At the r2SCAN+SOC level, a (100) slab of Nb5Ti (space group Cmmm) (film thickness 4.6 Å) shows a density of states within about 0.2 eV of the Fermi level of 1.383 states/eV per atom. At the optB88-vdW level, Pt3Co (space group R-3m) shows a density of states within about 0.2 eV of the Fermi level of 1.141 states/eV per atom, a mean Fermi velocity of 4.076 10⁵ m/s, a spin polarisation near the Fermi level of -23.01 % and a largest spin moment on one atom of 1.927 μB. Experimentally, Pt3Co (Pm-3m) has an ordered moment of 1.64 μB (for Co, polarized neutron diffraction). At the HSE06 level, RuLa5Te4 (space group I4/m) shows a density of states within about 0.2 eV of the Fermi level of 0.662 states/eV per atom. At the vdW-DF3-opt2 level, Pd2Sr2Ba (space group Cmc2_1) shows a density of states within about 0.2 eV of the Fermi level of 0.492 states/eV per atom.